Benchmark for C5H18N2O21Se6V3 (P1)

### Volume
| source | value | notes |
|---|---|---|
| expt. | 10.77 Å³/atom | 100 K, diffraction |
| expt. | 10.78 Å³/atom | 100 K, diffraction |
| r²SCAN+U+rVV10 | 10.58 Å³/atom | calculated |